First-principles data

Ag2GeMnS4 in I-4, #82 by r²SCAN+rVV10 → magnetic moment 0.0 μB/atom
GeK2MgTe4 in I-42m, #121, fixed K2MgSnTe4 cell by SCAN → calculated band-gap energy 1.1 eV
Mg2SeTe in P3m1, at 1.5 GPa by DFT-PBEsol (remark: without LO-TO splitting) → highest-frequency Γ mode without LO–TO splitting 305 1/cm
Ca2Ga2SrZn2 in R-3m, #166 by PET-OMat-S (machine-learned potential) → stiffness matrix element C44 22.32 GPa, Poisson's ratio (Voigt–Reuss–Hill average) 0.211, longitudinal wave velocity of the polycrystalline aggregate 3.897 km s⁻¹, shear sound speed (polycrystalline) 2.359 km s⁻¹, θD from the mean sound velocity 261.6 K
CdSn2Te4Zn in C2/m, #12 by OFR2 → N(E) within ~0.2 eV of EF 0.273 states/eV per atom
AlAs7Ga6 in R3m, #160 by DFT-PBEsol → formation enthalpy -0.3 eV atom⁻¹
La3Mg2O2ScZr2 in Fmmm, #69 by DFT-PBEsol → formation enthalpy -1.1 eV atom⁻¹
Ag4GeSe6Si in Cm, #8, fixed Ag4SiGeS6 cell by DFT (r2SCAN) (remark: without LO-TO splitting) → highest-frequency Γ mode without LO–TO splitting 505 1/cm
Cs3RbCu2P2 in Pm, -1.2% biaxial strain in the (100) plane by SevenNet-l3i5 (machine-learned potential) (remark: doubtful: it relaxed to a cell whose proportions differ from the given one's by over 8%) → volume 32 A^3/atom
InLu2OZr in P4/mmm, #123 by mBEEF → volume 20 A^3/atom
CGe2Pb2Sn in I-4m2, #119, +3.6% shear, axes [001] and [110] by DFT (r2SCAN) → lowest zone-center optical phonon frequency (negative if imaginary) 39.85 1/cm
AlLiO8Te2 in C2/m, #12 by DFT-PBEsol → static dielectric constant 10
Cu2NiSiS3Te in Cm by r²SCAN+rVV10 → formation enthalpy -0.4 eV atom⁻¹
Ca2In2S5 in P-3m1 by DFT (LDA) → electron effective mass 0.17 mₑ
Ir3Mo2PtW2 in Cmm2, #35 by PET-OMat-S (machine-learned potential) → lowest zone-center optical phonon frequency (negative if imaginary) 100.7 1/cm
AlAsGa4P4 in Imm2, #44, (010) in-plane biaxial strain of +1.6% by BEEF-vdW → total energy per atom referenced to zero strain 5.126 meV/atom, average in-plane normal stress (+ tensile, − compressive) 2.514 GPa
BaKNaSn in F-43m, #216 by DFT (LDA) → calculated smallest valence-to-conduction band gap at the same k-point 0.555 eV
ThCr2Si2-type GdIr2Si2, (001) in-plane biaxial strain of +1% by DFT (r2SCAN) → volume 17 A^3/atom
As4MgWZn2 in I-42m, #121 by DFT-PBEsol → lowest zone-center optical phonon frequency (negative if imaginary) 43.79 1/cm
CdO8Si2Zn3 in R-3m, #166 by hybrid DFT (HSE06) → calculated smallest valence-to-conduction band gap at the same k-point 3.917 eV
perovskite LaO3Sc, uniaxial [010] strain of +1.2% by r²SCAN+D3(BJ)-ATM → volume 13 A^3/atom [experiment: unstrained LaO3Sc (Pnma): volume 13.31 Å³/atom (diffraction)]
InLa5 in P4/mmm, #123 by DFT (r2SCAN) → N(E) within ~0.2 eV of EF 1.391 states/eV per atom, Hill shear modulus 12.36 GPa, E_Hill 32.05 GPa, stiffness matrix element C11 43.35 GPa, stiffness matrix element C12 11.78 GPa, stiffness matrix element C13 24.08 GPa
La4Sc in R-3m, #166, under 2 GPa by DFT-PBEsol → volume 30 A^3/atom
Fe2IrZn in P4/mmm, #123 by DFT-PBEsol → lowest zone-center optical phonon frequency (negative if imaginary) 129.7 1/cm
enargite AsCu3S4, (100) in-plane biaxial strain of +0.5% by MACE-MPA-0 (machine-learned potential) → lowest zone-center optical phonon frequency (negative if imaginary) 58.30 1/cm
In3P2Sb in I-4m2, #119 by DFT (r2SCAN) → lowest zone-center optical phonon frequency (negative if imaginary) 46.29 1/cm, orientation-averaged phonon thermal conductivity at 300 K 15.71 W/m-K, phonon thermal conductivity κph in the plane normal to c at 300 K 17.96 W/m-K, directionally averaged lattice thermal conductivity at 300 K without isotope scattering 15.80 W/m-K
CuGaPt2 in P4/mmm, #123 by PET-OMat-S (machine-learned potential) → volume 14 A^3/atom
BaLaPd6Au4 in Immm by WC → volume 19 A^3/atom
F4Fr2H2KSb in I4/mmm, #139 by DFT (r2SCAN) → volume 22 A^3/atom
B4PSb3 in R3m, #160 by hybrid DFT (HSE06) → formation enthalpy 0.2 eV atom⁻¹
L21 InMnPd2, (001) in-plane biaxial strain of +0.75% by DFT (LDA) → volume 15 A^3/atom
ZrSnO4 in Pc by DFT-PBEsol (remark: without LO-TO splitting) → highest-frequency Γ mode without LO–TO splitting 738 1/cm